Computed values

We ran PET-OMAD-S (machine-learned potential) on Ag9InSbBi (P3m1) (remark: without LO-TO splitting) and found that its top optical phonon is 145 cm⁻¹.
When AgLiTa$_{2}$O$_{6}$ (Cmmm) is calculated with PBE, the transverse speed of sound in a polycrystal is 3.454 km/s and the elastic Debye temperature is 497.1 K.
We ran SevenNet-l3i5 (machine-learned potential) on ZrSnSe$_{4}$ (P-4m2) and found that its energy of formation is -0.63 eV per atom.
We ran r²SCAN on CoNi$_{3}$Si$_{8}$ (Pmmm) (+0.75% (001) biaxial strain) and found that its longest distance from Ni to its first shell of neighbours is 2.338 Å and its strain normal to the (001) plane is -0.497 %.
When MnB4 (Immm) (spins alternating (001) planes) is calculated with PBE, the largest spin moment on one atom is 0.733 μB.
We ran PBEsol on MnFePd$_{3}$Ni$_{3}$ (Pmmm) (3 GPa) and found that its lattice constant a is 3.641 Å, its lattice constant b is 3.676 Å, its lattice constant c is 7.382 Å, its density is 10.19 g/cm³, its mean distance to the nearest neighbour is 2.533 Å and its shortest distance from Pd to its first shell of neighbours is 2.527 Å.
When CsAuC$_{2}$N$_{2}$ (R-3) is calculated with LAK, the hole mass (harmonic mean over directions) is 1.728 m_e.
We ran GW (G0W0@PBE) on alpha-quartz beryllium fluoride (P3$_{1}$21) and found that its computed smallest direct gap is 13.13 eV.
When SrAl$_{2}$SnO$_{6}$ (Imm2) (3 GPa) is calculated with PBE, the volume is 10.6 Å³ per atom.
We ran r²SCAN on Sn$_{2}$ScTaO$_{6}$ (Fm-3m) (5 GPa) and found that its lattice constant a is 8.043 Å, its density is 7.141 g/cm³, its mean distance to the nearest neighbour is 2.151 Å, its shortest distance from O to its first shell of neighbours is 1.967 Å, its longest distance from O to its first shell of neighbours is 2.054 Å and its change in volume is -2.689 %.
We ran PBEsol+D3(BJ) on chlorine trifluoride (Cmc2$_{1}$) and found that its volume is 15.1 Å³ per atom. In experiments on ClF3 (P21/c), the volume is 16.09 Å³/atom (diffraction).
We ran LDA on ordered In$_{0.5}$Al$_{0.5}$Sb (P3m1) (under uniaxial strain of -0.75% in the [11-20] direction) and found that its computed smallest direct gap is 0.155 eV.
When ordered Sn$_{0.5}$Si$_{0.5}$C (P6$_{3}$mc) is calculated with GW (G0W0@PBE), the computed band gap is 1.71 eV.
When Cr$_{3}$SnN (R-3m) is calculated with PBE, the density of states within about 0.4 eV of the Fermi level is 0.946 states/eV per atom and the largest spin moment on one atom is 1.473 μB.
We ran PBEsol on KRbY$_{2}$Cd$_{2}$As$_{4}$ (Cm) (+1.5% (001) biaxial strain) and found that its volume is 26.9 Å³ per atom.
We ran r²SCAN on Zr3GeO8 (Pmmm) (+2% uniaxial strain along [010]) and found that its volume is 12.3 Å³ per atom. In experiments on unstrained Zr3GeO8 (I-42m), the volume is 10.91 Å³/atom (diffraction).
When Li$_{2}$Sn (Fm-3m) is calculated with LAK, the density of states within about 0.2 eV of the Fermi level is 0.644 states/eV per atom, the mean Fermi velocity is 6.689 10⁵ m/s, the Drude plasma energy (mean over directions) is 5.709 eV and the resistivity times mean free path, ρλ (mean over directions) is 10.76 10⁻¹⁶ Ω m².
When Al1 Ga2 In1 O8 Zn2 (Pm) is calculated with PBEsol, the mean electron mass is 0.22 electron masses.
When Ta$_{2}$Nb$_{2}$VN$_{5}$ (Imm2) (6 GPa) is calculated with PET-OMAD-S (machine-learned potential), the volume is 10.0 Å³ per atom.
When BaCdPF (P4/nmm) (+4.5% (001) biaxial strain) is calculated with LDA, the energy relative to the unstrained cell is 23.74 meV/atom and the mean in-plane stress, positive in tension is 3.823 GPa.
When CaAgGaSb2 (P3m1) (+2% biaxial strain in the (0001) plane) is calculated with PBEsol, the density of states within about 0.2 eV of the Fermi level is 0.292 states/eV per atom, the energy relative to the unstrained cell is 4.757 meV/atom and the mean in-plane stress, positive in tension is 1.517 GPa.
We ran PBEsol on MgPbS$_{2}$ (Pmmn) and found that its volume is 21.7 Å³ per atom.
When CoPdSi$_{2}$ (P2$_{1}$) is calculated with SevenNet-0 (machine-learned potential), the shear modulus (Hill average) is 40.86 GPa and the Young's modulus (Hill average) is 114.0 GPa.
When TiVMoN$_{3}$ (P3m1) (3 GPa) is calculated with r²SCAN, the density of states within about 0.2 eV of the Fermi level is 0.492 states/eV per atom.